{"compound": "SrV4O9", "space_group": "P4/n", "method": "HSE", "net moment [μB per atom]": 0.0}
{"compound": "YPt2In", "space_group": "P63/mmc", "method": "r2SCAN+rVV10", "net moment [μB per atom]": 0.0}
{"compound": "CuAs2O6", "space_group": "C2/m", "method": "r2SCAN+U+rVV10", "net moment [μB per atom]": 0.0}
{"compound": "V2FeAg2RbO8", "space_group": "P-3, No. 147", "method": "r2SCAN+U", "net moment [μB per atom]": 0.0}
{"compound": "Cs2KSbF6", "space_group": "Fm-3m", "method": "r²SCAN", "net moment [μB per atom]": 0.0}
{"compound": "Co2Y13", "space_group": "P-1, No. 2", "method": "r²SCAN", "remark": "the magnetic order is undecided", "net moment [μB per atom]": 0.0}
{"compound": "D019 WIr3", "space_group": "P63/mmc", "method": "r2SCAN+rVV10", "net moment [μB per atom]": 0.0}
{"compound": "Fe3Si2O8", "space_group": "P21/c", "method": "r2SCAN+U", "net moment [μB per atom]": 0.0}
{"compound": "NbTi2B4", "space_group": "Imm2, No. 44", "method": "r²SCAN", "net moment [μB per atom]": 0.0}
{"compound": "AlCa3As3", "space_group": "Pnma, No. 62", "method": "HSE", "net moment [μB per atom]": 0.0}
{"compound": "AlSiSe3", "space_group": "P-31m, No. 162", "method": "r2SCAN+rVV10", "net moment [μB per atom]": 0.0}
{"compound": "AlSiO3", "space_group": "P-31m, No. 162", "method": "r²SCAN", "net moment [μB per atom]": 0.0}
{"compound": "Ca2Sr2As2O", "space_group": "I4/mmm, No. 139", "method": "r²SCAN", "net moment [μB per atom]": 0.0}
{"compound": "Y3Pt2Ga9", "space_group": "Immm", "method": "r²SCAN", "net moment [μB per atom]": 0.0}
{"compound": "barium monoferrite (BaFe2S4)", "space_group": "I4/m", "method": "r²SCAN", "net moment [μB per atom]": 0.0}
{"compound": "SnNiNd", "space_group": "Pnma, No. 62", "method": "r²SCAN", "remark": "4f moments left out", "net moment [μB per atom]": 0.0, "experiment": "saturation moment per atom = 0.64 μB (single crystal, in a saturating field, along b, 2 K, SQUID magnetometry)"}
{"compound": "Nb3H2", "space_group": "C2/m", "method": "r²SCAN", "net moment [μB per atom]": 0.0}
{"compound": "Co4Mn3Ge6", "space_group": "Cmm2, No. 35", "method": "r²SCAN", "net moment [μB per atom]": 0.8}
{"compound": "AlFe3Y2", "space_group": "R-3m, No. 166", "method": "r²SCAN", "net moment [μB per atom]": 0.0}
{"compound": "Mn3Sr4O10", "space_group": "Cmce, No. 64", "method": "r2SCAN+U", "net moment [μB per atom]": 0.0}
{"compound": "DyAgSn", "space_group": "P63mc", "method": "GGA-PBEsol", "remark": "4f moments left out", "net moment [μB per atom]": 0.0}
{"compound": "ScP3O9", "space_group": "Cc", "method": "r2SCAN+rVV10", "net moment [μB per atom]": 0.0}
{"compound": "TaTiGaO6", "space_group": "P42nm, No. 102", "method": "r²SCAN", "net moment [μB per atom]": 0.0}
{"compound": "Al5Si", "space_group": "Cmmm, No. 65", "method": "r²SCAN", "net moment [μB per atom]": 0.0}